First-principles data

## ScInO3 [P-3m1]
MACE-MPA-0 (machine-learned potential) results
bulk modulus: 126 GPa

## Mg3ZnIn2 [P-62m], neutral In vacancy, 36-atom cell, from the pure elements
PET-OMat-S (machine-learned potential) results
defect formation energy: 0.50 eV

## 3R-MoS2 [R3m], sheet, 4 layers
HSE06@PBE results
theoretical band gap: 1.39 eV

## ZrTiN2I2 [Pmm2], ultrathin sheet, 1 ML
MACE-MPA-0+D3(BJ) (machine-learned potential) results
cleavage energy: 0.30 J/m2

## alpha-tin monoxide, ultrathin sheet, 2L
PBE+D3 results
theoretical band gap: 1.00 eV
experiment: SnO (P4/nmm): optical gap = 4.2 eV (nanostructure, 1 layer, electron energy-loss onset)

## CdZnO2 [Pmn2_1], substitutional Cu on the Zn site, sublattice concentration 1/8
PBE+U results
net spin moment of the cell: 1 μB
largest spin moment on one atom: 0.731 μB

## HfTi2Nb3N6 [C2/m]
MACE-MPA-0 (machine-learned potential) results
energy of formation: -1.40 eV/atom

## lithium orthotantalate [Pmn2_1], neutral native Ta interstitial, cell size N_atoms = 32
DFT-PBEsol results
net spin moment of the cell: 1 μB

## FeCo4 [Immm]
DFT-PBE results
volume: 11.2 Å³/atom

## TiCuAl4 [I4/mmm], substitutional Si on the Al site, sublattice concentration 1/16
PET-OMAD-S (machine-learned potential) results
substitution energy: -0.59 eV

## Ge5S2Te3 [Cm]
PET-OMAD-S (machine-learned potential) results
volume: 23.7 Å³/atom

## SnPtS4 [P2/m], sheet, 1 layer
PBE+D3(BJ) results
mean distance to the nearest neighbour: 2.430 Å
height between the outermost atoms: 2.827 Å
lattice constant a: 3.607 Å
lattice constant b: 6.231 Å

## ScGaN2 [R-3m], neutral N-site vacancy, supercell size: 28 atoms, reference: pure elements
PET-OMat-S (machine-learned potential) results
defect formation energy: 3.08 eV

## ScNbSi4 [I4/mmm], neutral Nb vacancy, 24-atom cell
DFT-PBE results
density of states within about 0.4 eV of the Fermi level: 0.476 states/eV per atom

## (001) lanthanum yttrium oxide surface [C2/m], 22.9 Å thick film
vdW-DF-C09 results
theoretical band gap: 3.60 eV

## H2FeO2, substitutional Ga on the Fe site in a sheet, sublattice concentration 1/7
DFT-r2SCAN results
remark: doubtful: the moment doesn't fit the electron count, so bands are partly filled on this k-mesh
net spin moment of the cell: 23.22 μB
largest spin moment on one atom: 3.584 μB

## PdAu7 [Fm-3m]
SevenNet-l3i5 (machine-learned potential) results
energy of formation: -0.04 eV/atom

## (010) HfZrSi2 surface [P2_1/m], 7.6 Å thick film
DFT-PBE results
surface energy: 1.82 J/m2

## Ta2NbGe4Si2, (001) thin film, film thickness ~13 Å, plane indexed on the ordered lattice, Ti replacing the outermost Ge atoms
DFT-PBEsol results
density of states within about 0.2 eV of the Fermi level: 0.950 states/eV per atom

## (010) PtNiGe2 surface [Pmn2_1], 11.2 Å thick film
DFT-r2SCAN results
work function: 4.80 eV

## (10-10) GaAl surface [R-3m], 5.0 Å thick film
DFT-PBE results
surface energy: 0.57 J/m2

## (110) chalcopyrite lithium indium diselenide surface [I-42d], 4.2 Å thick film
HSE06@PBE results
theoretical band gap: 3.12 eV
experiment: bulk LiInSe2 (Pna21): band gap = 2.83 eV (298 K)

## cesium silver antimony iodide [P4/mmm]
LAK results
volume: 46.3 Å³/atom

## SrSbSe3 [R-3], ultrathin sheet, 1 ML
rev-vdW-DF2 results
electron affinity: 4.77 eV